Calculated properties

DFT (PBEsol) predicts that CdZn4S5 (Cm) has a computed largest eigenvalue gap in the neighborhood of the Fermi level of 1.746 eV and a computed ε(lowest unoccupied) − ε(highest occupied) of 1.746 eV. As measured, CdZn4S5 (alloy, F-43m) has a band gap of 3.25 eV (film, 190 nm, optical absorption).
evGW@r²SCAN predicts that a neutral interstitial oxygen atom in NaTi2Cl6 (P-31m) (calculated in a cell of 27 atoms) has a computed largest eigenvalue gap in the neighborhood of the Fermi level of 2.477 eV and a computed ε(lowest unoccupied) − ε(highest occupied) of 2.404 eV.
mTASK predicts that boron at the germanium position in HfGeO4 (C2/c) (1 in every 4 substituted) has a computed largest eigenvalue gap in the neighborhood of the Fermi level of 5.233 eV and a computed ε(lowest unoccupied) − ε(highest occupied) of 0.000 eV.
GW (G0W0@r²SCAN) gives magnesium at the calcium position in BaCaGe (Pnma) (1 in every 8 substituted) a computed largest eigenvalue gap in the neighborhood of the Fermi level of 0.693 eV and a computed ε(lowest unoccupied) − ε(highest occupied) of 0.693 eV.
HSE06 hybrid DFT gives bismuth at the zinc position in melilite-type Ca2ZnSi2O7 (1 in every 4 substituted) a computed largest eigenvalue gap in the neighborhood of the Fermi level of 3.200 eV, a computed ε(lowest unoccupied) − ε(highest occupied) of 1.810 eV, a total magnetic moment per cell of 1 Bohr magnetons and a maximum site-projected spin moment of 0.370 Bohr magnetons.
DFT (PBEsol) gives antimony at the zinc position in CdZnSi2P4 (I-4) (1 in every 5 substituted) a computed largest eigenvalue gap in the neighborhood of the Fermi level of 0.465 eV and a computed ε(lowest unoccupied) − ε(highest occupied) of 0.000 eV.
HSE06@PBE gives Zn3S2Se (P3m1) a computed largest eigenvalue gap in the neighborhood of the Fermi level of 2.640 eV and a computed ε(lowest unoccupied) − ε(highest occupied) of 2.640 eV.
HSE06 hybrid DFT predicts that Zn7S3Se4 (R3m) has a computed largest eigenvalue gap in the neighborhood of the Fermi level of 2.514 eV and a computed ε(lowest unoccupied) − ε(highest occupied) of 2.514 eV.
HSE06 hybrid DFT predicts that AgAuS2 (C2/m) has a computed largest eigenvalue gap in the neighborhood of the Fermi level of 0.593 eV and a computed ε(lowest unoccupied) − ε(highest occupied) of 0.593 eV.
HSE06 hybrid DFT predicts that chlorine at the tellurium position in chalcopyrite AgAlTe2 (1 in every 16 substituted) has a computed largest eigenvalue gap in the neighborhood of the Fermi level of 1.745 eV and a computed ε(lowest unoccupied) − ε(highest occupied) of 0.000 eV. As measured, undoped AgAlTe2 (chalcopyrite, I-42d) has a band gap of 2.35 eV.
r2SCAN meta-GGA gives Li2CrO2F (P-3m1) (remark: not the ground state) a computed largest eigenvalue gap in the neighborhood of the Fermi level of 2.418 eV and a computed ε(lowest unoccupied) − ε(highest occupied) of 2.418 eV.
HSE06 hybrid DFT gives Sb substituting for As (site 2 of 5) in BeAs2 (C2/c) (1 in 16) a computed largest eigenvalue gap in the neighborhood of the Fermi level of 0.979 eV and a computed ε(lowest unoccupied) − ε(highest occupied) of 0.979 eV.
HSE06 hybrid DFT gives Ba3HfTi2O9 (P-3m1) a computed largest eigenvalue gap in the neighborhood of the Fermi level of 3.710 eV and a computed ε(lowest unoccupied) − ε(highest occupied) of 3.710 eV.
DSH predicts that Ge3Si5 (I-42m) has a computed largest eigenvalue gap in the neighborhood of the Fermi level of 1.047 eV and a computed ε(lowest unoccupied) − ε(highest occupied) of 1.047 eV.
GW (G0W0@r²SCAN) predicts that Sc3IrO6 (R-3) has a computed largest eigenvalue gap in the neighborhood of the Fermi level of 3.922 eV and a computed ε(lowest unoccupied) − ε(highest occupied) of 3.922 eV.
TPSSh predicts that selenium at the sulfur position in BeAg2GeS4 (I-4) (3.12% Se doping) has a computed largest eigenvalue gap in the neighborhood of the Fermi level of 2.395 eV and a computed ε(lowest unoccupied) − ε(highest occupied) of 2.395 eV.
TASK predicts that cadmium at the thallium position in Tl2TeS3 (Pnma) (1 in every 8 substituted) has a computed largest eigenvalue gap in the neighborhood of the Fermi level of 0.546 eV and a computed ε(lowest unoccupied) − ε(highest occupied) of 0.000 eV. As measured, undoped Tl2TeS3 (Pnma) has a smallest direct gap of 1.61 eV (UV/Vis/NIR absorption).
HSE06 hybrid DFT gives selenium at the tellurium position (5-fold site) in Fr2Te3 (Cc) (1 in every 18 substituted) a computed largest eigenvalue gap in the neighborhood of the Fermi level of 1.020 eV and a computed ε(lowest unoccupied) − ε(highest occupied) of 1.020 eV.
HSE06 hybrid DFT predicts that ZnMoN2 (P63mc) has a computed largest eigenvalue gap in the neighborhood of the Fermi level of 0.568 eV and a computed ε(lowest unoccupied) − ε(highest occupied) of 0.568 eV.
r²SCAN+rVV10 gives Sc2VAlO6 (R3) a computed largest eigenvalue gap in the neighborhood of the Fermi level of 2.364 eV and a computed ε(lowest unoccupied) − ε(highest occupied) of 0.808 eV.
HSE06 hybrid DFT gives SiO2 (Ama2) a computed largest eigenvalue gap in the neighborhood of the Fermi level of 7.471 eV and a computed ε(lowest unoccupied) − ε(highest occupied) of 7.471 eV. Experimentally, SiO2 (quartz, P3121) has a band gap of 9.0 eV (approximate).
PBEsol+D3(BJ) gives antimony at the silicon position in Si2SSe3 (Cm) (25% Sb doping) a computed largest eigenvalue gap in the neighborhood of the Fermi level of 1.236 eV and a computed ε(lowest unoccupied) − ε(highest occupied) of 0.000 eV.
DD-r²SCANH gives Cd substituting for Sc (4-fold site) in CaMgSc4O8 (R3m) (1 in 16) a computed largest eigenvalue gap in the neighborhood of the Fermi level of 5.275 eV, a total magnetic moment per cell of 1 Bohr magnetons and a maximum site-projected spin moment of 0.165 Bohr magnetons.
B3LYP predicts that a neutral indium antisite on the aluminum site (site 2 of 2) in Sc3In3Al2N8 (P3m1) (calculated in a cell of 32 atoms) has a computed largest eigenvalue gap in the neighborhood of the Fermi level of 3.119 eV and a computed ε(lowest unoccupied) − ε(highest occupied) of 3.119 eV.